Zn3Hg2S4Te (Imm2); TPSS (remark: doubtful: it includes the strain energy of another functional's geometry); formation energy: -0.42 eV/atom
TiNiSi-type MnCoSi, uniaxial [010] strain of +2%; MACE-MPA-0 (machine-learned potential); volume: 12.0 Å³/atom; vs measured: unstrained MnCoSi (Pnma): volume = 12.27 Å³/atom (diffraction)
Sn2Se3 (R-3, #148); PBEsol; formation energy: -0.35 eV/atom
cubic ScPb2TaO6 (Fm-3m); BEEF-vdW; formation energy: -2.43 eV/atom
Ti4RuNiAl6 (Imm2); HSE06; formation energy: -0.50 eV/atom
CH4N2Se (P-42_1m, #113), (001) plane strained biaxially by +3%; HSE06+D3 (remark: doubtful); hole mass (harmonic mean over directions): 2.437 m_e
Fe9Ge (C2/m), no spin; BEEF-vdW (remark: doubtful: the cells may differ in a second way, such as a distortion that only some of them made, so their differences needn't come from the stated change); density of states within about 0.2 eV of the Fermi level: 1.191 states/eV per atom
Ag4CuIn (F-43m, #216); PBEsol; density of states within about 0.2 eV of the Fermi level: 0.337 states/eV per atom
Cd3Hg2Se4Te (Imm2, #44); PBE0-1/3; computed smallest direct gap: 1.738 eV
Pt6NiBi (P4/mmm); HSE06 (remark: doubtful; without LO-TO splitting); highest zone-center phonon frequency: 188 cm-1
Cd2Hg4Se3Te3 (P3m1, #156); Stillinger-Weber (force field); elastic constant C44: 16.71 GPa; Poisson's ratio (Hill average): 0.325; longitudinal speed of sound in a polycrystal: 3.106 km/s; transverse speed of sound in a polycrystal: 1.581 km/s; elastic Debye temperature: 168.3 K
Ba2MnO3 (P-3m1, #164), at a pressure of 16 GPa; LDA+U; net magnetic moment: 0.83 μB/atom